Calculated properties

| Crystal | Space group | System | Functional | Remark | Electron affinity [eV] | experiment |
|---|---|---|---|---|---|---|
| Sn2SSe3 | #8 | ultrathin sheet, thickness of 3 layers | r2SCAN+D3(BJ) | doubtful | 5.2 | - |
| TaWS4 | Cm | sheet, 1 layer | MS2 | - | 5.8 | - |
| TiSnO4 | #119 | (100) surface, slab thickness = 7.6 Å | HSE03 | - | 3.8 | - |
| rock-salt MgSe | #225 | (001) surface, slab thickness = 8.2 Å | GGA-PBEsol | - | 3.5 | - |
| alpha-SnSe | #62 | ultrathin sheet, thickness of 2 layers | HSE06@PBE | - | 3.4 | SnSe (orthorhombic (GeS-type, Pnma)): electron affinity 4.03 eV ((100) face, photoemission plus optical absorption) |
| HfSiO4 | Cmmm | (010) surface, 9.8 Å film | HSE06@PBE | - | 5.1 | - |
| Cd4HgSSe4 | #160 | (11-20) surface, slab thickness = 8.6 Å | GGA-PBEsol | - | 4.5 | - |
| ZrSiO4 | - | (001) slab, about 13 Å thick, with selenium in place of the outermost oxygen | HSE06@PBE | - | 3.6 | - |
| Mg2SnSiN4 | #82 | (100) surface, slab thickness = 11.8 Å | LDA | - | 5.4 | - |
| La2SSe2 | #187 | (11-20) surface, slab thickness = 9.3 Å | r²SCAN | - | 2.5 | - |
| rock-salt AgCl | Fm-3m | (001) surface, 13.6 Å film | WC | - | 4.5 | AgCl (Fm-3m): electron affinity 3 eV |
| Sb2SSeTe | #160 | ultrathin sheet, thickness of 2 layers | PBEsol+D3 | doubtful | 4.4 | - |
| BN | - | sheet | GGA-PBE | - | 1.2 | - |
| SnSiO4 | #113 | (100) surface, slab thickness = 9.1 Å | r²SCAN | - | 5.4 | - |
| SnSi2Ge3 | I-4m2 | (100) surface, 8.1 Å film, hydrogen-capped | GGA-PBEsol | - | 3.6 | - |
| Al3PN2 | #36 | (110) surface, slab thickness = 5.0 Å | PBE+D3(BJ) | - | 4.0 | - |